DFT results

Within LDA, cubic Fe2GaNi [F-43m] is found to have a mean atomic volume of 11.0 Å3/atom. Measurements on Fe2GaNi (Fm-3m) find a volume of 12.07 Å³/atom (diffraction). Within BEEF-vdW, orthorhombic Ag2AlCa3 [Cmmm] is found to have a mean atomic volume of 26.5 Å3/atom. Within vdW-DF2, tetragonal IrNb3Ni2 [P4/mmm] is found to have a ΔH_f of -0.27 eV atom⁻¹. InBSb2 [P-4m2] (-2% uniaxial strain along [100]) was studied in r2SCAN, where its mean atomic volume equals 25.6 Å3/atom. rhombohedral BaBi2Hf [R-3m] was studied in rev-vdW-DF2, where its C13 equals 35.71 GPa, its C33 equals 73.36 GPa, its C44 equals 37.78 GPa, its polycrystalline Poisson's ratio ν (Hill average) equals 0.273, its speed of sound (longitudinal, polycrystalline) equals 2.987 km/s and its aggregate shear-wave velocity V_S equals 1.668 km/s. In4AlP5 [I-4m2] was studied in revTPSS, where its CBM effective mass equals 0.09 mₑ. tetragonal AlMo3W2 [P4/mmm] was studied in HISS, where its mean atomic volume equals 15.3 Å3/atom. Within PBEsol, rhombohedral Ba2CuIr [R3m] (P = 1 GPa) is found to have a density of states N(E) averaged over approximately E_F ± 0.2 eV of 0.419 states/eV per atom and an average v_F of 2.822 10⁵ m/s. rhombohedral IKO6Sr2 [R-3] (ε_biax = +0.75% in the (11-20) plane) was studied in PBEsol (remark: without LO-TO splitting), where its highest phonon wavenumber at q = 0 (without LO–TO splitting) equals 690 cm⁻¹. trigonal AgScTe2 [P-3m1] was studied in PET-OMAD-S (machine-learned potential), where its mean atomic volume equals 25.1 Å3/atom. ZrGe [Cmcm] was studied in r2SCAN, where its calculated density equals 7.253 g/cm^3, its mean NN distance equals 2.683 angstrom, its unit cell dimension a equals 3.828 angstrom, its unit-cell edge length b equals 10.14 angstrom, its c lattice constant equals 3.865 angstrom and its avg. NN distance at the Ge site (9 neighbors) equals 2.793 angstrom. tetragonal BrCu2I [P42cm] was studied in r2SCAN+D3(BJ), where its mean atomic volume equals 26.7 Å3/atom. Within PBEsol+SOC, hexagonal Mn3N [P-6m2] is found to have a density of states N(E) averaged over approximately E_F ± 0.2 eV of 0.671 states/eV per atom. Ti3GeTe8 [P2] was studied in r2SCAN, where its mean atomic volume equals 28.2 Å3/atom. Within PBEsol, trigonal Cd7Se8Zn [P3m1] is found to have a lowest ω_opt(Γ) (< 0 if imaginary) of 17.03 cm⁻¹, a mean κ_lat (T = 300 K) of 4.417 W/mK, a phonon thermal conductivity perpendicular to the c-axis at room temperature of 4.479 W/mK, a lattice contribution to the c-axis thermal conductivity at room temperature of 4.294 W/mK and an orientation-averaged phonon thermal conductivity at room temperature for isotopically pure material of 4.493 W/mK. tetragonal InIr2SiSr2 [P4mm] was studied in PET-OMat-S (machine-learned potential), where its ΔH_f equals -0.53 eV atom⁻¹. tetragonal CsLi2RbTe2 [P4mm] was studied in PBEsol, where its lowest ω_opt(Γ) (< 0 if imaginary) equals 53.15 cm⁻¹, its ⟨ε_∞⟩ equals 4.724, its mean κ_lat (T = 300 K) equals 1.114 W/mK, its phonon thermal conductivity perpendicular to the c-axis at room temperature equals 1.401 W/mK, its lattice contribution to the c-axis thermal conductivity at room temperature equals 0.541 W/mK and its orientation-averaged phonon thermal conductivity at room temperature for isotopically pure material equals 1.129 W/mK. rhombohedral zinc metasilicate [R3c] was studied in r2SCAN+D3(BJ)-ATM, where its CBM effective mass equals 0.35 mₑ. Within PET-OMat-S (machine-learned potential), orthorhombic Au3Mg5 [Cmmm] is found to have a bulk modulus B_0 of 61 GPa. tetragonal MgSn8 [I4/mmm] (using the MgIn8 cell parameters) was studied in r2SCAN (remark: doubtful), where its density of states N(E) averaged over approximately E_F ± 0.2 eV equals 0.520 states/eV per atom. Within HSE06, tetragonal CuFePd2 [P4/mmm] (ε_[001] = -1.5%, uniaxial) (remark: doubtful: the cells may be in different spin or electronic states, so their differences needn't come from the stated change) is found to have a magnetic moment per atom of 0.98 μ_B/atom. monoclinic BaYZn4 [C2/m] was studied in LDA, where its density of states N(E) averaged over approximately E_F ± 0.4 eV equals 0.738 states/eV per atom. monoclinic Pb5SrTe6 [C2/m] (P = 1.5 GPa) was studied in PBEsol (remark: without LO-TO splitting), where its highest phonon wavenumber at q = 0 (without LO–TO splitting) equals 134 cm⁻¹. Within PET-MAD-S 1.6 (machine-learned potential), cubic SnTi3 [Pm-3m] is found to have a lowest ω_opt(Γ) (< 0 if imaginary) of 171.0 cm⁻¹. Within MACE-MPA-0 (machine-learned potential), rhombohedral CaMgTe2 [R-3m] is found to have a ΔH_f of -1.24 eV atom⁻¹. rhombohedral Cl6In2LaNa [R3] was studied in PBEsol, where its bulk modulus B_0 equals 16 GPa. HgMn3STe3 [Amm2] (on the lattice of HgZn3STe3) was studied in r2SCAN+rVV10, where its calculated band gap equals 0.00 eV. tetragonal AgCuGeHgSe4 [I-4] (ε_biax = -1% in the (100) plane) was studied in HSE06, where its calculated E_g^dir equals 0.391 eV. tetragonal MgO2Zn [I41/amd] was studied in rigid-ion Morse (force field), where its lowest ω_opt(Γ) (< 0 if imaginary) equals 172.8 cm⁻¹. orthorhombic MgPt2Zn3 [Cmmm] was studied in PBEsol, where its mean atomic volume equals 15.9 Å3/atom. monoclinic Na2S3SeSiSr [Cm] was studied in rev-vdW-DF2 (remark: doubtful), where its CBM effective mass equals 0.27 mₑ. trigonal AlAs2In3Sb2 [P3m1] was studied in mBEEF, where its mean atomic volume equals 30.2 Å3/atom.